Calculated properties

compound; symmetry; theory; average volume per atom [Å^3/atom]; measured
BaNiAl4; Pmma; r²SCAN; 20.8; -
Mn3Cr2Si3O12 garnet; -; r2SCAN+U; 10.2; volume = 10.22 Å³/atom (diffraction)
K2SnBi; Pbcm; r²SCAN; 37.4; -
Ga3AlNb12O36; Cm; r2SCANh; 11.9; -
CaSe2O5 (calcium diselenite); Pbca; HSE06; 15.6; volume = 14.98 Å³/atom (diffraction)
GaNb3O9; Pmc2_1; r2SCANh; 12.0; -
Ba3MgSn3; C2/m; r2SCAN+rVV10; 36.1; -
Ca2MnFeO5; Pnma; r2SCAN+U; 12.3; -
GaAlP2; R3m; r2SCAN+rVV10; 20.3; -
Ba7Mg2Mn3V2O20; R-3m; r2SCAN+U; 14.1; -
Ga2GeS4; C2/m; r²SCAN; 19.9; -
Ca3Co16SnO32; R3m; r2SCAN+U; 11.2; -
grossite (calcium dialuminate); -; HSE06; 12.4; volume = 12.43 Å³/atom (diffraction)
K6MgO4; P6_3mc; r2SCAN+rVV10; 18.1; -
KZn4P3; R-3m; r²SCAN; 19.9; volume = 20.19 Å³/atom (200 K, diffraction)
ZrMnNi; Amm2; r²SCAN; 15.2; -
TiAu4; I4/m; r²SCAN; 17.0; -
La2Pt4In3; C2/m; r²SCAN; 23.6; -
ZrSi2 (zirconium disilicide); Cmcm; PBEsol; 16.3; volume = 16.79 Å³/atom (diffraction)
M-LiTa3O8; -; r2SCAN+rVV10; 11.3; volume = 11.41 Å³/atom (diffraction)
BiP5; P2_1/m; r2SCAN+rVV10; 21.7; -
delafossite NdCuO2; -; r²SCAN; 17.2; volume = 16.99 Å³/atom (diffraction)
CePdIn4; Cmcm; r2SCAN+rVV10; 23.4; -
SrNi2Ga2; I4/mmm; r²SCAN; 18.2; -